Simulation summary

r2SCAN+SOC run on Al2PSb (R3m), at 6 GPa finished: calculated direct gap Eg,dir = 0.863 eV
PBE run on orthorhombic TiTaSi2 (Pmm2, orthorhombic) finished: average DOS within approximately ±0.2 eV of the Fermi level = 0.548 states/eV per atom, mean carrier speed at the Fermi energy = 4.971 10⁵ m/s
PBE run on monoclinic sodium hydrogen selenate (NaHSeO4) (P2_1/c, monoclinic), under uniaxial strain of +2.4% in the [001] direction, other dimensions fixed finished: calculated band-gap energy = 3.56 eV
PBEsol run on trigonal MgCo3O4 (P3m1, trigonal) finished: ΔHf = -1.14 eV atom⁻¹
r2SCAN run on tetragonal Ti2Ag (I4/mmm, tetragonal) finished: average DOS within approximately ±0.2 eV of the Fermi level = 0.592 states/eV per atom, mean carrier speed at the Fermi energy = 3.594 10⁵ m/s
MACE-MPA-0 (machine-learned potential) run on monoclinic Si2CO6 (C2, monoclinic), under uniaxial strain of +1.2% in the [010] direction finished: total energy per atom referenced to zero strain = 0.666 meV per atom, longitudinal stress in uniaxial tension (+) or compression (−) = 1.658 GPa
rSCAN run on hexagonal AgBSi (P6_3/mmc, hexagonal) (remark: doubtful: it includes the strain energy of another functional's geometry) finished: ΔHf = 0.42 eV atom⁻¹
PBEsol run on beta-germanium(IV) nitride, (0001) in-plane biaxial strain of -0.75% finished: lattice constant a = 7.996 Å, cell length c = 3.096 Å, crystallographic density Dx = 5.307 g/cm^3, mean nearest-neighbour (NN) spacing = 1.830 Å, shortest N–neighbor distance in the first coordination shell = 1.826 Å, longest N bond length in the first coordination shell = 1.842 Å [expt.: unstrained Ge3N4 (P63/m): a = 8.038, c = 3.074 Å (powder); unstrained Ge3N4 (hexagonal): density = 5.25 g/cm³ (powder, 298 K)]